First-principles data

Crystal, Symmetry, Functional, Calculated band-gap energy [eV], measured
rhombohedral Sn2Ge3Se5, "R-3m, no. 166", AK13, 0.30, "Sn0.40Ge0.60Se (Pnma): band gap = 1.05 eV (nanostructure, diffuse reflectance)"